DFT results

SevenNet-l3i5 (machine-learned potential) gives Lu (P6₃/mmc) (ε_[112̄0] = +0.75%, uniaxial) (remark: without LO-TO splitting) a highest optical phonon frequency at Γ of 95 cm⁻¹.
M11 predicts that MgTe (Fm3̄m) (ε_[001] = -0.5%, uniaxial) has a strong-absorption onset (α = 10 μm⁻¹) of 8.121 eV, a reflectance (589 nm) of 12.90 %, a 589 nm refractive index of 2.121, an extinction coefficient at 589 nm of 0.000, a 193 nm refractive index of 2.546 and an extinction coefficient at 193 nm of 0.000.
GGA-PBEsol gives PdCuO₂ (R3̄m) an average volume per atom of 10.9 Å³ per atom.
PET-MAD-S 1.6 (machine-learned potential) gives ordered TaW₀.₈Mo₀.₂ (P4/mmm) (ε_[110] = +1.5%, uniaxial) an average volume per atom of 16.9 Å³ per atom.
r2SCAN meta-GGA predicts that Ba₃Al₂Ge₂ (Immm) has a formation energy of -0.59 eV atom⁻¹.
rev-vdW-DF2 predicts that Zr2PtS6 (P-3m1) has a second-order elastic constant C33 of 38.71 GPa, a second-order elastic constant C44 of 14.92 GPa, a polycrystalline Poisson's ratio ν (Hill average) of 0.214 and an orientationally averaged effective hole mass (harmonic average) of 0.966 m0.
PET-OMat-S (machine-learned potential) gives AgSn₅Sb₄ (I4/mmm) a VRH shear modulus G of 17.85 GPa, an isotropic Young's modulus in the Voigt–Reuss–Hill (VRH) scheme of 47.95 GPa, a second-order elastic constant C11 of 77.15 GPa, a second-order elastic constant C12 of 55.72 GPa, a second-order elastic constant C13 of 20.88 GPa and a second-order elastic constant C33 of 110.3 GPa.
MACE-MPA-0 (machine-learned potential) predicts that A15 Nb₃Ir ((111)-plane biaxial strain: +2.4%, cell clamped out of plane) has an E(ε) − E(0) of 26.79 meV/atom and a mean in-plane normal stress in the tension-positive convention of 9.830 GPa.
DFT-LDA gives L12 TiPd₃ (-2.4% isotropic strain within the (111) plane) (remark: doubtful: the average over energy may be far from the value at the Fermi level itself, and can even change the other way) a N(E) within ~0.2 eV of EF of 0.495 states/eV per atom and an average Fermi velocity of 2.302 10⁵ m/s.
HSEsol gives La₂Ir₃CuGa₄ (P4̄m2) (-1% isotropic strain within the (110) plane) a theoretical band-gap energy of 0.00 eV.
PET-MAD-S 1.6 (machine-learned potential) predicts that AuIn₂ (Pnma) (-2% isotropic strain within the (010) plane) has an E(ε) − E(0) of 4.153 meV/atom and a mean in-plane normal stress in the tension-positive convention of -1.437 GPa.
B3PW91 gives NaLiMnS2 (Cm) a theoretical band-gap energy of 3.90 eV.
PBEsol+DMFT gives CaRuFeP2 (I-4m2) (on the lattice of SrRuFeP2) a theoretical band-gap energy of 0.00 eV.
TM predicts that Zn₃SSe₂ (P3m1) has an average electron effective mass of 0.14 m0.
r²SCAN+D3(BJ) gives ordered Ga₀.₇₅Al₀.₂₅Se₀.₇₅S₀.₂₅ (P3m1) (P = 4.5 GPa) a median photon energy of the optical transitions of 5.563 eV.
r2SCAN meta-GGA gives Rb₃RhO₄ (I4/mmm) a largest local magnetic moment (spin contribution) of 0.931 μB.
GGA-PBEsol predicts that Au₂InBi₂ (P2₁/m) ((100)-plane biaxial strain: +1.6%, cell clamped out of plane) (remark: doubtful) has a N(E) within ~0.2 eV of EF of 0.367 states/eV per atom.
MS-B86bl gives Fe₂AlB₂ MAB phase (FM configuration) an average volume per atom of 9.1 Å³ per atom. As measured, Fe2AlB2 (Cmmm) has a volume of 9.28 Å³/atom (diffraction).
GGA-PBEsol predicts that ordered In₀.₇₅Ga₀.₂₅P (Amm2) has an orientationally averaged effective hole mass (harmonic average) of 0.141 m0.
PET-OMAD-S (machine-learned potential) predicts that CaC₂ (I4/mmm) (-3.6% isotropic strain within the (110) plane) has an E(ε) − E(0) of 27.61 meV/atom and a mean in-plane normal stress in the tension-positive convention of -8.738 GPa.
AM05 gives AuNiO2 (C2/c) (on the lattice of AgNiO2) a N(E) within ~0.2 eV of EF of 0.487 states/eV per atom, a spin polarization ratio near the Fermi energy of 9.36 % and a largest local magnetic moment (spin contribution) of 0.550 μB.
DFT-LDA gives W₂Fe₃As (P6₃/mmc) (FM configuration) a theoretical band-gap energy of 0.00 eV.
r²SCAN+D3(BJ) predicts that SO₂ (P2₁) (P = 1 GPa) has a theoretical band-gap energy of 2.50 eV.
GGA-PBEsol gives ordered Mg₀.₂₅Hg₀.₇₅S₀.₂₅Te₀.₇₅ (Pmm2) a density of 6.889 g/cm³, a mean nearest-neighbour (NN) spacing of 2.670 Å, an a of 4.476 Å, a b of 8.923 Å, a unit cell dimension c of 6.281 Å and a ⟨d⟩ from the Mg site to its 4 NNs of 2.655 Å.